Compound & Space group & Case & Functional & Remark & Result & experimental value \\
\hline
HfRu$_{2}$Sb & P4/mmm, No. 123 & - & r²SCAN & - & density of states within about 0.2 eV of the Fermi energy 0.370 states/eV per atom; average band velocity magnitude at E$_{F}$ 4.452 10⁵ m/s; ħω_p (directional average) 3.722 eV; intraband plasma frequency ω$_{p}$ (E ∥ ab) 2.684 eV; Drude ħω_p (c-axis component) 5.210 eV; ρ$_{0λ}$ averaged over transport directions 20.67 10⁻¹⁶ Ω m² & - \\
Cs$_{2}$AgTlF$_{6}$ & Fm$\bar{3}$m, No. 225 & - & AM05 & doubtful: it includes the strain energy of another functional's geometry & heat of formation -2.04 eV atom⁻¹ & - \\
Au$_{2}$TiAl & Fm$\bar{3}$m, No. 225 & keeping the Zr$_{2}$TiAl lattice & HSE & - & calculated energy band gap 0.00 eV & - \\
Rb$_{4}$HClBr$_{2}$ & P2/m, No. 10 & - & DD-r2SCANH & - & calculated smallest direct gap 6.645 eV & - \\
BaSI & Immm, No. 71 & - & TASK & - & conduction-band effective mass 0.84 m_0 & - \\
CoP & I41md & - & LDA & - & average volume per atom 11.3 Å³/atom & CoP (Pnma): volume 11.66 Å³/atom (diffraction) \\
Cs$_{2}$Y$_{2}$S$_{3}$Te & P3m1, No. 156 & - & rev-vdW-DF2 & - & directional harmonic mean hole mass ⟨1/m$_{h}$*⟩⁻¹ 0.465 m_0 & - \\
C15 NbCo$_{2}$ & Fd$\bar{3}$m, No. 227 & +3% uniaxial strain parallel to [111] & r2SCAN+SOC & - & average volume per atom 12.6 Å³/atom & unstrained NbCo2 (Fd-3m): volume 12.95 Å³/atom (diffraction) \\
IrPtCuAl & Pmmm, No. 47 & - & OFR2 & - & heat of formation -0.52 eV atom⁻¹ & - \\
Ca$_{3}$SnPb$_{2}$Te$_{6}$ & C2/m, No. 12 & - & LDA & - & average volume per atom 31.1 Å³/atom & - \\
Rb$_{2}$YGaBr$_{6}$ & R$\bar{3}$, No. 148 & keeping the Rb$_{2}$ScGaBr$_{6}$ lattice & DD-r2SCANH & - & calculated energy band gap 4.96 eV & - \\
Na$_{2}$ScGaS$_{4}$ & I$\bar{4}$, No. 82 & - & LDA & doubtful & directional harmonic mean hole mass ⟨1/m$_{h}$*⟩⁻¹ 3.035 m_0 & - \\
SrIn2Ag3 & P6/mmm & - & MACE-MPA-0 (machine-learned potential) & - & elastic tensor component C$_{44}$ 16.99 GPa; ν (Hill average) 0.328; longitudinal wave velocity of the polycrystalline aggregate 3.162 km/s; transverse wave speed c$_{T}$ in a polycrystalline solid 1.601 km/s; Debye temperature from elastic constants 184.6 K & - \\
CdZnSSe & R3m, No. 160 & -3% uniaxial strain parallel to [0001] & r²SCAN & - & average volume per atom 23.7 Å³/atom & - \\
MoPt3Al2 & P4/mmm & - & BEEF-vdW & - & compression modulus 204 GPa & - \\
ZrTiTa$_{4}$Mo$_{6}$ & C2/m, No. 12 & pressure: 7.5 GPa & EAM (force field) & - & average volume per atom 16.4 Å³/atom & - \\
ZrGaAl2 & I4/mmm & at 10 GPa & LDA & - & average volume per atom 15.5 Å³/atom & - \\
Hf$_{3}$SSe$_{2}$Te$_{3}$ & P3m1, No. 156 & - & rVV10 & without LO-TO splitting & highest optical phonon frequency at Γ 267 1/cm & - \\
Sn6SiC & P3m1 & - & PET-OMAD-S (machine-learned potential) & - & shear modulus (VRH average) 14.91 GPa; modulus of elasticity (Hill average) 40.88 GPa; elastic tensor component C$_{11}$ 71.26 GPa; elastic tensor component C$_{12}$ 38.21 GPa; elastic tensor component C$_{13}$ 39.00 GPa; elastic tensor component C$_{33}$ 106.5 GPa & - \\
Ta3ZrC4 & Pmmm & - & GGA-PBEsol & - & intrinsic resistivity at 300 K 18.6 micro-ohm cm & - \\
Rb2TaCl3F & Immm & - & GGA-PBEsol & - & heat of formation -1.51 eV atom⁻¹ & - \\
AgInSn & I4mm & - & PET-MAD-S 1.6 (machine-learned potential) & - & lowest q = 0 optical phonon frequency ν$_{opt}$ (minus sign if imaginary) 35.38 1/cm & - \\
BeCu$_{2}$GeTe$_{4}$ & I$\bar{4}$2m, No. 121 & - & HSE & - & heat of formation -0.25 eV atom⁻¹ & - \\
SrNiAuZn & R3m & - & MACE-MPA-0 (machine-learned potential) & - & average volume per atom 22.4 Å³/atom & - \\